{"compound": "InBi", "space_group": "P21/m, #11", "system": "4/4 superlattice", "method": "PBEsol", "mean Bi–neighbor distance (6 nearest neighbors) [angstrom]": 3.300, "mean In–neighbor distance (6 nearest neighbors) [angstrom]": 3.205}
{"compound": "BaPdAgSb2", "space_group": "P4/nmm", "method": "v2-sregTM", "DOS within ~0.4 eV of E_F [states/eV per atom]": 0.364}
{"compound": "Mo3W3Ge2", "space_group": "R32", "system": "1 + 1 superlattice", "method": "LAK", "ΔH_f [eV per atom]": 0.03}
{"compound": "CoAg2NiAl4", "space_group": "Pmmm, #47", "method": "HSE06", "DOS within ~0.4 eV of E_F [states/eV per atom]": 0.187, "spin polarisation in the vicinity of the Fermi level [%]": -0.01, "largest on-site spin moment [μB]": 1.145}
{"compound": "PdPtB", "space_group": "Pmn21, #31", "system": "1/1 superlattice", "method": "r2SCAN", "DOS within ~0.4 eV of E_F [states/eV per atom]": 0.248, "shear modulus (VRH average) [GPa]": 49.59, "VRH Young's modulus [GPa]": 137.6, "Poisson's ratio ν_H in the Hill approximation": 0.388, "longitudinal acoustic velocity (polycrystalline average) [km/s]": 4.501, "transverse wave speed c_T in a polycrystalline solid [km/s]": 1.927}
{"compound": "Sc2AuTl", "space_group": "P4/mmm", "method": "AM05", "DOS within ~0.4 eV of E_F [states/eV per atom]": 0.880}
{"compound": "ordered Ba0.5Ca0.5Ag2", "space_group": "Pmma, #51", "system": "2/2 superlattice", "method": "v2-sregTM", "DOS within ~0.4 eV of E_F [states/eV per atom]": 0.452}
{"compound": "Y2CrFeIn", "space_group": "Pmmm, #47", "system": "1/1 superlattice", "method": "LDA", "DOS within ~0.4 eV of E_F [states/eV per atom]": 0.974}
{"compound": "ordered ZrIr2Sn0.5Si0.5", "space_group": "Amm2, #38", "system": "1/1 superlattice", "method": "vdW-DF-cx", "remark": "doubtful: it includes the strain energy of another functional's geometry", "ΔH_f [eV per atom]": -0.65}
{"compound": "Mg2Si", "space_group": "Fm-3m, #225", "method": "PBEsol", "ΔH_f [eV per atom]": -0.16, "experimental value": "formation enthalpy -67 kJ/mol"}
{"compound": "ordered Ta2.5Nb2.5Ru", "space_group": "P2/c, #13", "system": "2/2 superlattice", "method": "SCAN+rVV10", "remark": "doubtful: it includes the strain energy of another functional's geometry", "ΔH_f [eV per atom]": -0.22}
{"compound": "HgSbAs", "space_group": "R3m, #160", "method": "PBEsol", "lattice constant a [angstrom]": 3.891, "c [angstrom]": 17.89, "ρ [g/cm³]": 8.440, "average distance from each atom to its closest neighbor [angstrom]": 2.834, "mean Sb–neighbor distance (3 nearest neighbors) [angstrom]": 2.727}
{"compound": "GaAlSeS", "space_group": "P3m1", "method": "MGGAC", "hole eff. mass (directional harmonic avg.) [m_0]": 0.679}
{"compound": "WPt4", "space_group": "I4/m, #87", "method": "PBEsol", "mean atomic volume [Å³ per atom]": 15.0}
{"compound": "GaBiSe", "space_group": "C2/m, #12", "method": "rev-vdW-DF2", "mean atomic volume [Å³ per atom]": 28.7}
{"compound": "CuF2", "space_group": "P42/mnm, #136", "method": "LDA", "remark": "doubtful: the run may have ended in a false, metastable or unconverged electronic or spin state", "magnetic moment [μ_B/atom]": 0.00}
{"compound": "ordered Fe2TiSi0.5Ge0.5", "space_group": "P4/mmm, #123", "system": "1/1 superlattice", "method": "WC", "calculated E_g [eV]": 0.24}
{"compound": "MgMnW2O8", "space_group": "P2", "system": "1 + 1 superlattice", "method": "HSE06", "remark": "not the ground state", "mean Mg–neighbor distance (6 nearest neighbors) [angstrom]": 2.123, "mean Mn–neighbor distance (6 nearest neighbors) [angstrom]": 2.167}
{"compound": "Nb2Ru4TiAl", "space_group": "P4/mmm, #123", "system": "1/1 superlattice", "method": "PET-OMat-S (machine-learned potential)", "elastic constant C44 [GPa]": 95.62, "Poisson's ratio ν_H in the Hill approximation": 0.317, "longitudinal acoustic velocity (polycrystalline average) [km/s]": 6.102, "transverse wave speed c_T in a polycrystalline solid [km/s]": 3.157, "Debye temperature derived from elastic moduli [K]": 425.1}
{"compound": "Cr2Rh", "space_group": "Fd-3m, #227", "method": "r2SCAN", "DOS within ~0.4 eV of E_F [states/eV per atom]": 0.805}
{"compound": "Sc4BC", "space_group": "Imma, #74", "system": "1/1 superlattice", "method": "PBEsol", "DOS within ~0.4 eV of E_F [states/eV per atom]": 0.992}
{"compound": "Ba2CPNIBr", "space_group": "Cm, #8", "system": "1/1 superlattice", "method": "r2SCAN", "threshold energy for strong absorption (10 per micrometer) [eV]": 3.277, "optical reflectivity at a wavelength of 589 nm [%]": 13.42, "real refractive index (589 nm)": 2.156, "extinction coefficient k at 589 nm": 0.000, "real refractive index (193 nm)": 1.994, "extinction coefficient k at 193 nm": 0.957}
{"compound": "ordered Cu2Sn0.5Ge0.5STe2", "space_group": "Pmm2, #25", "system": "1/1 superlattice", "method": "r2SCAN", "DOS within ~0.4 eV of E_F [states/eV per atom]": 0.272}
{"compound": "MgAsP", "space_group": "I212121", "system": "1 + 1 superlattice", "method": "LDA", "shear modulus (VRH average) [GPa]": 19.34, "VRH Young's modulus [GPa]": 50.30, "max. Γ phonon freq. (computed cell) [cm-1]": 387.4, "Poisson's ratio ν_H in the Hill approximation": 0.300, "longitudinal acoustic velocity (polycrystalline average) [km/s]": 4.540, "transverse wave speed c_T in a polycrystalline solid [km/s]": 2.425}
{"compound": "Ta2MoFe", "space_group": "P4/mmm, #123", "method": "MACE-MPA-0 (machine-learned potential)", "elastic constant C44 [GPa]": 74.18, "Poisson's ratio ν_H in the Hill approximation": 0.333, "longitudinal acoustic velocity (polycrystalline average) [km/s]": 5.430, "transverse wave speed c_T in a polycrystalline solid [km/s]": 2.716, "Debye temperature derived from elastic moduli [K]": 361.9}
{"compound": "zeta′-Au5Sn", "method": "r2SCAN", "lattice constant a [angstrom]": 5.130, "c [angstrom]": 14.52, "ρ [g/cm³]": 16.61, "average distance from each atom to its closest neighbor [angstrom]": 2.930, "mean Au–neighbor distance (12 nearest neighbors) [angstrom]": 2.962, "experimental value": "a = 5.092, c = 14.333 Å (diffraction), density 16300 kg/m³ (ζ')"}
{"compound": "MnSnNi6", "space_group": "P4/mmm, #123", "system": "2/2 superlattice", "method": "PBEsol", "ρ [g/cm³]": 9.396, "average distance from each atom to its closest neighbor [angstrom]": 2.497, "lattice constant a [angstrom]": 3.613, "c [angstrom]": 14.24, "mean Mn–neighbor distance (12 nearest neighbors) [angstrom]": 2.498, "mean Sn–neighbor distance (12 nearest neighbors) [angstrom]": 2.588}
{"compound": "Nb2IrPtSi2", "space_group": "Pmc21, #26", "system": "1/1 superlattice", "method": "PBEsol", "ΔH_f [eV per atom]": -0.89}
{"compound": "Co4NiAg", "space_group": "Amm2, #38", "method": "EAM (force field)", "bulk modulus [GPa]": 151}
{"compound": "CrSCl", "system": "2D sheet, bilayer, parallel stacking, Cl over Cr", "method": "HISS", "largest on-site spin moment [μB]": 3.025}
{"compound": "CsKCAs2", "space_group": "Cm, #8", "system": "1/1 superlattice", "method": "AM05", "remark": "doubtful", "hole eff. mass (directional harmonic avg.) [m_0]": 1.182}
{"compound": "ordered CuCNSe0.5S0.5", "space_group": "P3m1, #156", "system": "1/1 superlattice", "method": "HSE06", "hole eff. mass (directional harmonic avg.) [m_0]": 0.629}